hybrid DFT (HSE06) predicts that VBiCa2O6 (space group Cmc2_1) has a calculated least direct gap of 4.37 eV, a density of 4.86 g/cm³ and an energy above competing phases of -38 meV/atom.
hybrid DFT (HSE06) gives MoSeS (space group P-6m2) a calculated least direct gap of 1.03 eV and a calculated band gap with spin-orbit coupling of 0.89 eV. As measured, MoSeS (P3m1) has an optical gap of 1.68 eV (film, 1 layer, photoluminescence).
hybrid DFT (HSE06) gives orthorhombic perovskite TaNaO3 (space group Pnma) a calculated least direct gap of 4.21 eV. Measurements on it find a band gap of 4.1 eV (orthorhombic, direct).
hybrid DFT (HSE06) predicts that TiOF2·2H2O (space group P2_1) has a calculated least direct gap of 4.76 eV.
hybrid DFT (HSE06) gives Th3BiN3 (space group C2/m) a calculated least direct gap of 1.20 eV.
hybrid DFT (HSE06) gives Hf2LiN3 (space group P-3m1) a calculated least direct gap of 3.73 eV and a calculated band gap with spin-orbit coupling of 2.87 eV.
hybrid DFT (HSE06) gives ScSbO3 (space group R3m) a calculated least direct gap of 4.80 eV, a calculated band gap with spin-orbit coupling of 4.71 eV, a density of 4.82 g/cm³ and an energy above competing phases of 69 meV/atom.
hybrid DFT (HSE06) gives W2La2O9 (space group P2_1/c) a calculated least direct gap of 4.78 eV.
hybrid DFT (HSE06) predicts that CmTi2O6 (space group C2/m) has a calculated least direct gap of 1.67 eV.
DFT (r2SCAN) gives HgBeS2 (space group I-42d) a calculated least direct gap of 1.89 eV.
r²SCAN+rVV10 predicts that ThLi6K2Te6 (space group R-3) has a calculated least direct gap of 2.79 eV.
hybrid DFT (HSE06) gives Bi3O4I (space group P4/mmm) a calculated least direct gap of 2.75 eV.